formula & symmetry & system & experiment & theory & remark & result \\
\hline
cubic nickel orthotitanate & Fd-3m, no. 227 & - & - & r2SCAN & - & theoretical band gap 1.87 eV \\
WMoO6 & P21 & +2% biaxial strain in the (001) plane & - & PBE & doubtful & effective mass of electrons 0.45 m₀ \\
orthorhombic GeSiO4 & Cmmm, no. 65 & - & - & PBE & - & hole effective mass (harmonic mean over directions) 1.327 m₀; Hill shear modulus 158.6 GPa; VRH Young's modulus 391.2 GPa; Poisson's ratio (Voigt–Reuss–Hill average) 0.233; polycrystalline longitudinal sound velocity 9.449 km/s \\
trigonal Ta3Nb3CN2 & P3m1, no. 156 & - & - & PBEsol & - & ΔEf -0.86 eV per atom \\
rhombohedral zinc germanium arsenide & R3m, no. 160 & +3.6% shear strain between [1-100] and [0001] & - & r2SCAN & - & ⟨dNN⟩ 2.420 Å; min. Zn–1NN distance 2.384 Å; maximum first-shell Zn–neighbour separation r_max 2.539 Å \\
AlP & - & sheet & - & PW91 & - & electron affinity 3.09 eV \\
rhombohedral BaAl2SnO6 & R32, no. 155 & at 4 GPa & - & revPBE & - & volume per atom 11.3 Å^3/atom \\
Mg4PdZn & C2/m & +0.5% uniaxial strain along [010] & - & PBE & - & lattice parameter a 10.64 Å; unit-cell edge length b 3.338 Å; c lattice constant 6.655 Å; ρ 3.982 g/cm3; ⟨dNN⟩ 2.772 Å; min. Pd–1NN distance 2.755 Å \\
cubic Ge3P4 & Fd-3m, no. 227 & - & - & PBEsol & doubtful: it includes the strain energy of another functional's geometry & ΔEf 0.23 eV per atom \\
A15 Zr3Au & - & +2% biaxial strain in the (110) plane & unstrained Zr3Au (Pm-3n): volume = 20.64 Å³/atom (diffraction) & PET-OMat-S (machine-learned potential) & - & volume per atom 21.6 Å^3/atom \\
CoNiO2 & R-3m & - & - & PBE & - & near-Fermi-level density of states (DOS, window half-width ≈ 0.2 eV) 0.684 states/eV per atom; ⟨vF⟩ 1.226 10⁵ m/s; spin polarisation in the vicinity of the Fermi level -99.94 %; max. atomic spin moment ms 2.378 μB \\
orthorhombic HfSn2SiO8 & Pmmm, no. 47 & -1% biaxial strain in the (001) plane & - & PBEsol & - & hole effective mass (harmonic mean over directions) 2.012 m₀; strain energy 4.681 meV per atom; mean biaxial stress (tension positive) -6.376 GPa \\
monoclinic Ta2NbPN2 & Pm, no. 6 & - & - & MACE-MPA-0 (machine-learned potential) & - & lowest optical phonon frequency at Γ (imaginary shown as negative) 72.04 cm^-1 \\
B20 NiSi & P213 & - & NiSi (Pnma): Debye temperature = 497 K (single crystal, calorimetric, T^3 term of the low-temperature specific heat) & MACE-MPA-0 (machine-learned potential) & - & polycrystalline longitudinal sound velocity 6.545 km/s; isotropic aggregate VS 3.187 km/s; Debye temperature from elastic constants 476.5 K \\
hexagonal SrHg2 & P6/mmm, no. 191 & - & - & SCAN & - & near-Fermi-level density of states (DOS, window half-width ≈ 0.2 eV) 0.543 states/eV per atom \\
Ta2VC3 & C2/m & C2/m order & - & r2SCAN & - & near-Fermi-level density of states (DOS, window half-width ≈ 0.4 eV) 0.406 states/eV per atom; E − E(Immm ordering) -1.411 meV per atom \\
NbWHf2Ge8 & Pmmm & - & - & PBEsol & - & ΔEf -0.30 eV per atom \\
orthorhombic Gd2GeAs2 & Ibam, no. 72 & - & - & PBE+U & - & total magnetic moment per atom 2.89 Bohr magnetons per atom \\
tetragonal SnSiC2 & P-4m2, no. 115 & +0.5% biaxial strain in the (100) plane & - & PBEsol & - & strain energy 0.774 meV per atom; mean biaxial stress (tension positive) 2.025 GPa \\
HfSSe & - & sheet, -1.6% uniaxial strain along a shortest lattice vector & - & PBE & - & theoretical band gap 0.52 eV \\
rhombohedral carbon & R-3, no. 148 & - & C (diamond, Fd-3m): bulk modulus = 443 GPa (298 K) & non-SCC DFTB (tight binding) & - & incompressibility 348 GPa \\
trigonal Hf2SSe3 & P3m1, no. 156 & - & - & PBE+D3(BJ) & - & ρ 7.363 g/cm3; ⟨dNN⟩ 2.622 Å; lattice parameter a 3.684 Å; c lattice constant 12.01 Å; Hf-site bond length averaged over the 6 nearest neighbours 2.634 Å \\
orthorhombic LiSbTe2 & Imma, no. 74 & - & - & PBEsol & doubtful & near-Fermi-level density of states (DOS, window half-width ≈ 0.4 eV) 0.231 states/eV per atom \\
SnSb2Te4 & - & sheet, +2% biaxial strain in its plane & - & PBEsol & - & theoretical minimum direct band gap 0.749 eV \\